AsTaF8 [Cmmm], at 1 GPa by PET-OMat-S+D3(BJ) (machine-learned potential) → V/N 14 Å³/atom
rock-salt CdS [Fm-3m], +3% biaxial strain in the (001) plane by MACE-MPA-0 (machine-learned potential) → V/N 22 Å³/atom [experiment: unstrained CdS (F-43m): volume 24.81 Å³/atom (diffraction)]